{"formula": "La3ScAs4Te4", "sg": "Pm", "xc": "MACE-MPA-0 (machine-learned potential)", "volume [Å³ per atom]": 27}
{"formula": "YbAgGe", "sg": "P-62m", "xc": "TM", "volume [Å³ per atom]": 20, "lab value": "volume 19.81 Å³/atom (diffraction)"}
{"formula": "RhGaO4", "sg": "I41md", "xc": "DFT-PBEsol", "volume [Å³ per atom]": 10}
{"formula": "Ca2Mg5Y", "sg": "I4/mmm", "xc": "PET-OMAD-S (machine-learned potential)", "volume [Å³ per atom]": 27}
{"formula": "Pd2SnP", "sg": "Pnma", "xc": "PET-MAD-S 1.6 (machine-learned potential)", "volume [Å³ per atom]": 18}
{"formula": "YVSe4", "sg": "I41/a", "xc": "PET-OMAD-S (machine-learned potential)", "volume [Å³ per atom]": 24}
{"formula": "BeCuGaSe3", "sg": "Cm", "xc": "DFT-r2SCAN", "volume [Å³ per atom]": 20}
{"formula": "LaAlOSe2", "sg": "C2/m", "xc": "MACE-MPA-0 (machine-learned potential)", "volume [Å³ per atom]": 19}
{"formula": "SrS6", "sg": "C2/c", "xc": "MACE-MPA-0 (machine-learned potential)", "volume [Å³ per atom]": 28}
{"formula": "α-ruthenium triiodide", "sg": "R-3", "xc": "optB88-vdW", "volume [Å³ per atom]": 34}
{"formula": "MoCo3Al2", "sg": "P4/mmm", "xc": "DFT-PBEsol", "volume [Å³ per atom]": 12}
{"formula": "Sc6Ga2N", "sg": "Fm-3m", "xc": "DFT-PBEsol", "volume [Å³ per atom]": 18}
{"formula": "Ir4Cu3Pd", "sg": "C222", "xc": "DFT-HSE06", "volume [Å³ per atom]": 13}
{"formula": "Al3BN2P2", "sg": "P3m1", "xc": "DFT-PBEsol", "volume [Å³ per atom]": 13}
{"formula": "FeSi4As3P", "sg": "P1", "xc": "DFT-HSE06", "volume [Å³ per atom]": 17}
{"formula": "Sr2TiSnO6", "sg": "Fm-3m", "xc": "AM05+U", "volume [Å³ per atom]": 13}
{"formula": "Mg3Ta2TiOs6", "sg": "Cmmm", "xc": "MS0", "volume [Å³ per atom]": 15}
{"formula": "CdHgTe2", "sg": "Fdd2", "xc": "DFT-PBEsol", "volume [Å³ per atom]": 34}
{"formula": "ScIrCoGa", "sg": "F-43m", "xc": "DFT-r2SCAN", "volume [Å³ per atom]": 14}
{"formula": "BaSr2Pd2", "sg": "Cmc21", "xc": "DFT-r2SCAN", "volume [Å³ per atom]": 34}
{"formula": "GeSi3", "sg": "P-4m2", "xc": "DFT-PBEsol", "volume [Å³ per atom]": 21}
{"formula": "CuPt-ordered Ga2PAs", "sg": "R3m", "xc": "SevenNet-0 (machine-learned potential)", "volume [Å³ per atom]": 22}
{"formula": "MnCoSi2", "sg": "C2/m", "xc": "MACE-MPA-0 (machine-learned potential)", "volume [Å³ per atom]": 10}
{"formula": "Ti3Ni2Zn", "sg": "P4/mmm", "xc": "DFT-r2SCAN", "volume [Å³ per atom]": 14}